Simulation summary

formula  space group  system  functional  result  measured
TaMo8  I4/mmm  +0.75% shear strain between [001] and [100]  DFT-PBEsol  average DOS within approximately ±0.2 eV of the Fermi level 0.519 states/eV per atom; strain energy 0.273 meV/atom; shear stress τ 0.769 GPa  -
NbNi2  Immm, #71  -  DFT-PBEsol  average DOS within approximately ±0.2 eV of the Fermi level 0.722 states/eV per atom; ⟨vF⟩ 3.873 10⁵ m/s; G_VRH 67.63 GPa; Young's modulus (Voigt–Reuss–Hill average) 183.8 GPa; Poisson's ratio (Voigt–Reuss–Hill average) 0.359; longitudinal wave velocity of the polycrystalline aggregate 5.777 km s⁻¹  -
In  I4/mmm  +2% uniaxial strain along [001]  DFT-PBEsol  average DOS within approximately ±0.2 eV of the Fermi level 0.422 states/eV per atom; ⟨vF⟩ 15.59 10⁵ m/s; polarization-averaged intraband plasma energy 10.49 eV; ab-plane unscreened plasma frequency 10.41 eV; ħω_p,c 10.66 eV; directionally averaged resistivity–mean free path product 7.367 10⁻¹⁶ Ω m²  unstrained In (I4/mmm): plasma energy = 10.9 eV (unrestricted Drude plus two-Lorentz fit)
Rb2PdF5  P4/mmm, #123  +1.2% biaxial strain in the (100) plane  DFT-r2SCAN  average DOS within approximately ±0.2 eV of the Fermi level 0.071 states/eV per atom; strain energy 1.421 meV/atom; avg. in-plane stress (+ = tension) 0.955 GPa  -